DFT results

compound  space group  case  theory  computed electronic band gap [eV]  experimental value
Ta$_3$VO$_{10}$  Pm  -  r2SCAN+D3(BJ)  1.8  -
ilmenite TiFeO3  R-3  +2% biaxial strain in the (0001) plane  vdW-DF-C09  0.0  -
ordered Cd$_{0.25}$Zn$_{0.75}$S  P3m1  -  GW (G₀W₀@PBE)  2.7  Cd0.25Zn0.75S (alloy, P63mc): band gap = 3.2 eV (film, optical absorption)
SnScSbTe$_4$  -  nanosheet  PBEsol  0.6  -
Ir$_2$PtNi  P3m1  -  r2SCAN  0.0  -
Cs$_4$CdNi$_3$F$_{12}$  R$\bar{3}$m  biaxially strained by +3.6% in the (0001) plane  LAK  3.2  -
alpha-quartz GeO$_2$  P3$_2$21  -  r2SCAN  4.1  band gap = 6.6 eV (hexagonal, quartz type)
PbGeSSe  R3m  -  PBE  0.5  -